Computed values

PET-OMat-S+D3(BJ) (machine-learned potential) run on InSc7N8 (P2/m) finished: bulk modulus = 201 GPa
r2SCAN meta-GGA run on cubic strontium zirconate finished: bulk modulus = 167 GPa [expt.: SrZrO3 (Pnma): bulk modulus 157 GPa (powder, quoted from McKnight et al. and Knight and Bull)]
MACE-MPA-0 (machine-learned potential) run on CuBa2La2O6 (I4/mmm) finished: bulk modulus = 93 GPa
r2SCAN meta-GGA run on alpha-vanadium pentoxide (Pmmn) finished: bulk modulus = 66 GPa [expt.: bulk modulus 50 GPa]
SevenNet-0 (machine-learned potential) run on Zn2Li2NP (R3m) finished: bulk modulus = 70 GPa
MACE-MPA-0 (machine-learned potential) run on HfOS (hafnium oxysulfide) (P213) finished: bulk modulus = 136 GPa
MACE-MPA-0+D3(BJ) (machine-learned potential) run on ZrPtSn (F-43m) finished: bulk modulus = 149 GPa
PET-OMAD-S+D3(BJ) (machine-learned potential) run on Be3CdSSe3 (R3m) finished: bulk modulus = 77 GPa